Calculated properties

DFT-r2SCAN gives ZnSn3 (space group #194) (remark: doubtful: the k-mesh, or the interpolation on it, may be too coarse) a mean density of states in a window of roughly ±0.2 eV centred on E_F of 0.430 states/eV per atom. DFT-PBE gives CuAu-I ordered InGaAs2 (space group #115) (remark: without LO-TO splitting) a highest optical phonon frequency at Γ of 229 cm⁻¹. DFT-r2SCAN gives Nb2SnC MAX phase a mean density of states in a window of roughly ±0.2 eV centred on E_F of 0.414 states/eV per atom, an arithmetic mean of the Voigt and Reuss shear moduli of 86.30 GPa, a polycrystalline Young's modulus (Hill) of 221.6 GPa, a c11 of 264.9 GPa, a c12 of 99.45 GPa and a c13 of 135.1 GPa. Experimentally, Nb2SnC (P63/mmc) has a Young's modulus of 216 GPa. DFT-r2SCAN gives Ba2ZrTiO6 (space group #25) (+1.5% uniaxial strain along [001], other dimensions held) an electron effective mass of 0.82 m0. DFT-PBEsol gives SiO2 (space group #15) (-1.5% biaxial strain in the (001) plane) a volume per atom of 13 A^3/atom. As measured, unstrained SiO2 (C2/c) has a volume of 17.22 Å³/atom (diffraction). PBE+rVV10L predicts that MoZr2N3 (space group #164) has a mean density of states in a window of roughly ±0.2 eV centred on E_F of 0.516 states/eV per atom. PET-OMAD-S (machine-learned potential) gives MgSiAs2 (space group #33) a volume per atom of 23 A^3/atom. PET-OMat-S (machine-learned potential) predicts that MgZn3O4 (space group Pmm2) (-2% biaxial strain in the (001) plane) has a total energy per atom referenced to zero strain of 3.544 meV atom⁻¹ and an average in-plane stress (tensile positive) of -2.346 GPa. DFT-r2SCAN predicts that Hf3CN2 (space group #12) has a minimum first-shell coordination distance d_min of Hf of 2.246 angstrom and a longest Hf bond length in the first coordination shell of 2.304 angstrom. PBE0@PBE predicts that Mg2ZnO3 (space group #12) has a computed band gap of 5.3 eV. r2SCAN+rVV10 gives ZrMo3N4 (space group #164) a mean density of states in a window of roughly ±0.4 eV centred on E_F of 0.382 states/eV per atom. DFT-r2SCAN predicts that SrHf5 (space group #10) (+2.25% uniaxial strain along [010]) has a longest Sr bond length in the first coordination shell of 3.623 angstrom and a mean ε_trans of -0.533 %.